hexagonal C2SiZr in No. 186, (0001) biaxial strain, ε = +1.2% by HSEsol → theoretical smallest direct gap 1.599 eV
delta-MoN in No. 186, (0001) biaxial strain, ε = -0.8% by r2SCAN meta-GGA → lattice constant a 5.703 Å, lattice constant c 5.667 Å, density 9.151 g/cm³, mean distance to the nearest neighbour 2.140 Å, shortest distance from Mo to its first shell of neighbours 2.124 Å, longest distance from Mo to its first shell of neighbours 2.220 Å; vs observed: unstrained MoN (hexagonal): density 9.2 g/cm³ (298 K); unstrained MoN (hexagonal, N superlattice, P63mc): a = 5.725, c = 5.608 Å
rhombohedral Fe3Y in No. 166, under uniaxial strain of +1.5% in the [0001] direction, other dimensions fixed by r2SCAN meta-GGA → mean distance to the nearest neighbour 2.618 Å, shortest distance from Y to its first shell of neighbours 2.998 Å, longest distance from Y to its first shell of neighbours 3.512 Å
cubic O3Re, under 10 GPa pressure by SCAN (remark: doubtful) → density of states within about 0.2 eV of the Fermi level 0.201 states/eV per atom
In2AlGaP3As in Pmm2, at 3 GPa by GGA-PBE → lattice constant a 4.032 Å, lattice constant b 8.042 Å, lattice constant c 5.721 Å, density 4.423 g/cm³, mean distance to the nearest neighbour 2.425 Å, shortest distance from In to its first shell of neighbours 2.521 Å
dhcp Al by MEAM (force field) → volume 17 Å³/atom; vs observed: Al (Fm-3m): volume 16.60 Å³/atom (diffraction)
antiperovskite Ca3OPb in No. 221 by MACE-MPA-0 (machine-learned potential) → longitudinal speed of sound in a polycrystal 4.706 km/s, transverse speed of sound in a polycrystal 2.882 km/s, elastic Debye temperature 330.1 K
monoclinic N6NbTa5 in No. 8 by PET-OMAD-S (machine-learned potential) → volume 11 Å³/atom